At the MACE-MPA-0 (machine-learned potential) level, Sr2BiNbO6 (R-3, rhombohedral) shows an arithmetic mean of the Voigt and Reuss shear moduli of 43.47 GPa, an aggregate Young's modulus Y (VRH) of 116.4 GPa, a C11 of 210.4 GPa, a C12 of 109.3 GPa, a C13 of 75.80 GPa and a C33 of 161.1 GPa.
At the PBEsol level, PtAu2Zn (P4/mmm, tetragonal) shows a Debye temperature from elastic wave velocities of 248.4 K.
At the r²SCAN level, MgHg4SeTe4 (Imm2, orthorhombic) shows a lowest Γ-point phonon frequency excluding acoustic modes (imaginary reported as negative) of 13.24 cm^-1.
According to HSE06, GaY4N5 (Imm2, orthorhombic) has a computed min. direct gap of 3.048 eV.
According to r²SCAN, RuN2 (Pnnm) has a volume per atom of 9.0 Å³ per atom.
According to r²SCAN, Ag2Au2SnPbO4 (C2, monoclinic) (+1% equibiaxial strain in (001)) (remark: doubtful) has a relative permittivity ε_r (electronic contribution, averaged over directions) of 7.619 and a mean long-wavelength refractive index of 2.760.
At the HISS level, ZrTiSi2 (Amm2, orthorhombic) (remark: doubtful: it includes the strain energy of another functional's geometry) shows a ΔE relative to Pmn21 of 36.04 meV per atom.
According to EAM (force field), Au5Cu4 (I4/mmm, tetragonal) (remark: doubtful: it relaxed to a cell whose proportions differ from the given one's by over 8%) has a B_0 of 142 GPa.
According to MACE-MPA-0+D3(BJ) (machine-learned potential), beta-BeO (uniaxial strain ε = +1.5% along [100]) has a total energy per atom referenced to zero strain of 1.423 meV per atom and a stress along the uniaxial loading direction (positive for tension) of 4.281 GPa.
At the HSE06+D3(BJ) level, HfZrTiS6 (Cm, monoclinic) shows a computed bandgap of 1.02 eV.
At the optB88-vdW level, Cr2Fe (Cmcm, orthorhombic) shows a magnetic moment of 0.50 μB/atom.
At the HSE06 level, LaSe2 (C2/m, monoclinic) shows a computed bandgap of 2.00 eV. When LaSe2 (P21/c) is measured, the band gap is 1.06 eV (film, optical transmission).
According to Stillinger-Weber (force field), ZnHgSeTe (P3m1, trigonal) (remark: without LO-TO splitting) has a highest Γ-point phonon frequency of 306 cm^-1.
According to PBEsol+DMFT, Mo6PtAg (Pm-3, cubic) has a long-time d-shell moment in the paramagnet (maximum over sites) of 0.098 μ_B, a highest instantaneous on-site magnetic moment of the d electrons of 1.776 μ_B and a quasi-particle mass in units of the bare band mass of 1.114.
According to v2-sregTM, ZnSnAs2 (R3m, rhombohedral) has a density of states N(E) averaged over approximately E_F ± 0.2 eV of 0.043 states/eV per atom.
According to PBEsol, Hf5Ga2C3 (R-3m, rhombohedral) (P = 8 GPa) has a lowest Γ-point phonon frequency excluding acoustic modes (imaginary reported as negative) of 52.03 cm^-1.